At the PBE+D3(BJ) level, a freestanding sheet of rhombohedral BiSbSe3 in No. 160 (2 layers) shows a calculated band-gap energy of 0.4 eV.
According to PBE0@PBE, cubic ruthenium ditelluride (001) in No. 205 (9.7 Å film) has a calculated band-gap energy of 1.7 eV. Measurements on bulk RuTe2 (Pa-3) find a band gap of 0.39 eV (single crystal, optical absorption).
At the DFT-PBEsol level, fergusonite yttrium niobate (010) (5.5 Å film) shows a calculated band-gap energy of 4.0 eV. Experiment gives bulk YNbO4 (C2/c) a band gap of 4.1 eV (powder, absorption edge and luminescence excitation).
According to PBE0@PBE, rhombohedral PbSnSeTe (11-20) in No. 160 (8.9 Å film) has a calculated band-gap energy of 1.9 eV.
At the DFT-r2SCAN level, rhombohedral Cs2Tl2Cl3F3 in No. 160 shows a calculated band-gap energy of 2.5 eV.
At the HSE06@PBE level, gamma-gallium selenide shows a calculated band-gap energy of 1.7 eV. Experiment gives it a band gap of 2.0 eV.
At the HSE06@PBE level, the (11-20) surface of Cs2O in R-3m (4.3 Å film) shows a calculated band-gap energy of 2.0 eV. As measured, Cs2O (R-3m) has a band gap of 2.0 eV (n-type).
At the DFT-PBE level, a sheet of NbSSe in R3m (3 layers) shows a calculated band-gap energy of 0.0 eV.
At the DFT-HSE06 level, orthorhombic InAl2N3 in No. 36 shows a calculated band-gap energy of 3.0 eV.
At the DFT-PBE level, orthorhombic HZO (100) in No. 59 (7.1 Å film) shows a calculated band-gap energy of 3.5 eV.
At the PBE+D3(BJ) level, a freestanding sheet of triclinic SnSeS in No. 1 (1 layer) shows a calculated band-gap energy of 1.1 eV. In experiments on SnSeS (alloy, P-3m1), the band gap is 1.59 eV (nanostructure, diffuse reflectance).
According to WC, the (10-10) surface of MnNiTe2 in P-3m1 (10.5 Å film) has a calculated band-gap energy of 0.0 eV.